First-principles data

Q: What does PBEsol give for cubic gold(I) bromide (space group Fm-3m, cubic)?
A: The cell volume per atom is 22 Å3/atom.
As measured, AuBr (I41/amd) has a volume of 27.85 Å³/atom (diffraction).

Task: estimate the PET-MAD-S 1.6+D3(BJ) (machine-learned potential) result for WMoS3Te (space group P3m1) (+3% biaxial strain in the (0001) plane).
Answer: cell volume per atom 20 Å3/atom

Task: estimate the MACE-MPA-0 (machine-learned potential) result for HfTiO2S2 (space group Cmmm) (at 8 GPa).
Answer: cell volume per atom 15 Å3/atom

Q: What does optB88-vdW give for trigonal HfSSe (space group P-3m1, trigonal)?
A: The cell volume per atom is 24 Å3/atom.

Task: estimate the PET-MAD-S 1.6 (machine-learned potential) result for vacancy-ordered double perovskite cesium hexaiodostannate.
Answer: cell volume per atom 45 Å3/atom
In the lab, it shows a volume of 43.67 Å³/atom (293 K, diffraction).

Q: What does PBEsol give for Fe2O3 (space group R-3c) (+1% biaxial strain in the (10-10) plane)?
A: The cell volume per atom is 9 Å3/atom.
Experiment gives unstrained Fe2O3 (C2/c) a volume of 10.07 Å³/atom (293 K, diffraction).

Q: What does PBE give for cubic calcium ruthenium trioxide (space group Pm-3m, cubic) (P = 2.5 GPa)?
A: The cell volume per atom is 12 Å3/atom.
When CaRuO3 (Pnma) at ambient pressure is measured, the volume is 11.29 Å³/atom (diffraction).

Task: estimate the rigid-ion Morse (force field) result for tetragonal Ba3ZrTi2O9 (space group P4mm, tetragonal) (uniaxial [100] strain of +1.2%).
Answer: cell volume per atom 14 Å3/atom

Task: estimate the PET-OMAD-S (machine-learned potential) result for trigonal MgZn2O3 (space group P3m1, trigonal).
Answer: cell volume per atom 12 Å3/atom

Q: What does SevenNet-l3i5 (machine-learned potential) give for trigonal CSi3O8 (space group P3m1, trigonal)?
A: The cell volume per atom is 15 Å3/atom.

Q: What does PBE+U give for monoclinic RbCoNb2O7 (space group P2/c, monoclinic)?
A: The cell volume per atom is 15 Å3/atom.

Q: What does LDA give for orthorhombic bismuth selenobromide (space group Pnma, orthorhombic)?
A: The cell volume per atom is 28 Å3/atom.